Computed values

PET-MAD, on structures that it relaxed and DFT didn't gives a (010)-oriented MnFeSi<sub>2</sub> surface (P2<sub>1</sub>) (remark: on the MnSi side of (010), nearest to Fe and Mn) a dissociative adsorption energy of NH<sub>3</sub> with fragments on neighboring sites, relaxed and evaluated with a machine-learned potential of -0.75 eV. r2SCAN gives ZrTaC (C2/m) a magnetization M of 0.0 μ_B/atom. r²SCAN+rVV10 predicts that HfIn (P4/mmm) has a compression modulus of 111 GPa. HSE06 gives CsLaZnTe<sub>3</sub> (Cmcm) a volume per atom of 40 Å3/atom. When CsLaZnTe3 (Cmcm) is measured, the volume is 37.97 Å³/atom (153 K, diffraction). the study of adsorption in HSE06+D4 (starting from r²SCAN's structures) predicts that a (001)-oriented HfMoN surface (P4/nmm) has a CO adsorption energy (HSE06+D4) of -0.83 eV. r²SCAN+rVV10 predicts that Ca<sub>2</sub>AgZn<sub>3</sub> (Cm) has a volume per atom of 21 Å3/atom. evGW0 from r²SCAN predicts that Ca<sub>3</sub>GaN<sub>3</sub> (P6<sub>3</sub>/m) has a smallest direct gap from eigenvalue self-consistent GW0 of 2.32 eV. r²SCAN+rVV10 gives PZT 20/80 (Pb<sub>5</sub>ZrTi<sub>4</sub>O<sub>15</sub>) (Cmm2) a modulus of rigidity of 56 GPa and an E of 144 GPa.